Simulation summary

Formula, Space group, System, Functional, Remark, Result, measured
K2Ni3Ge5O14, "P-1, No. 2", -, r²SCAN+U, -, largest atomic moment 1.69 μB; magnetisation 0.00 T; lead of parallel spins over the best other order -5 meV per magnetic atom, -
MgPt2, Fd-3m, -, r2SCAN, -, magnetic moment 0.00 μB per atom, -
ScTa4C4, "C2/m, No. 12", -, r2SCAN, -, bulk modulus 254 GPa, -
La3MnFeS7, P63, (11-21) surface, r2SCAN, may be polar, surface energy 0.72 J/m², -
CaCd7Te8, "F-43m, No. 216", -, r²SCAN+rVV10, -, shear modulus 10 GPa; Young's modulus 28 GPa, -
Bi2In4S9, "P-3c1, No. 165", -, r2SCAN, -, lattice thermal conductivity along a at 300 K by the Boltzmann equation in r2SCAN 1.47 W/(m K); lattice thermal conductivity along b at 300 K by the Boltzmann equation in r2SCAN 1.47 W/(m K); lattice thermal conductivity along c at 300 K by the Boltzmann equation in r2SCAN 2.01 W/(m K); free path beyond which half of the heat is carried at 300 K by the Boltzmann equation in r2SCAN 36.3 nm; mean lattice thermal conductivity with one isotope of each element at 300 K by the Boltzmann equation in r2SCAN 1.66 W/(m K); share of the heat-carrying phonons' scattering that is by four-phonon collisions at 300 K by the Boltzmann equation in r2SCAN 7.9 %, -
FeAl2O4 spinel, -, -, r2SCAN, -, formation energy -2.74 eV per atom, "formation enthalpy = -1995 kJ/mol (298 K, Barin's thermochemical tables)"
Ba3CaSi2, "P21/m, No. 11", -, optB86b-vdW, -, magnetic moment 0.00 μB per atom, -
Ra8In8O19, "Cm, No. 8", -, r2SCAN, -, bulk modulus 85 GPa, -
Ca3CrS5(21-32) surface, "P63/mcm, No. 193", -, r2SCAN, -, surface energy 0.68 J/m², -
Zr3TiO8, "Fmm2, No. 42", -, HSE06, -, calculated least direct gap 5.22 eV; density 5.67 g/cm³, -
Fe5B6, "Cmmm, No. 65", -, r2SCAN, -, density 6.60 g/cm³; energy above competing phases 54 meV/atom; cohesive energy 5.68 eV/atom; states at Fermi level 0.47 per eV per atom, -
ZnB2C8N8(0001) surface, "P-3m1, No. 164", -, r²SCAN+rVV10, -, surface energy 0.22 J/m², -
Ti2VC3, "Immm, No. 71", -, r2SCAN, -, density 5.22 g/cm³; energy above competing phases 22 meV/atom; cohesive energy 6.97 eV/atom; states at Fermi level 0.34 per eV per atom, -
TmHg5, "Cmmm, No. 65", -, r2SCAN, 4f levels left out, calculated band gap 0.00 eV, -
CSe2, "Cmce, No. 64", -, HSE06, -, calculated band gap 2.44 eV, -
raspite (PbWO4), "P21/c, No. 14", -, r²SCAN+rVV10, -, magnetic moment 0.00 μB per atom, -
Gd3BiO3, C2/m, -, HSE06, -, calculated band gap 0.82 eV, -
Ca2LuRuO6, "P21/c, No. 14", -, time-dependent r²SCAN, -, main peak of electron energy loss by TDDFT 37.6 eV, -
TcAlSi, I4mm, -, r²SCAN+rVV10, -, density 6.38 g/cm³; cohesive energy 5.74 eV/atom, -
RbCuBr2, "C2/c, No. 15", -, HSE06, -, calculated band gap 3.52 eV, -
LiYTe2, "R-3m, No. 166", -, DD-r²SCANH with spin-orbit coupling, -, excess of the least direct gap over the band gap by DD-r2SCANH 1.19 eV, -
Sr3Ir(CN)3(11-20) surface, "P63/m, No. 176", -, r2SCAN, -, surface energy 0.64 J/m², -
Ba3(BO3)P, "P63/mmc, No. 194", -, HSE06, -, calculated least direct gap 2.52 eV, -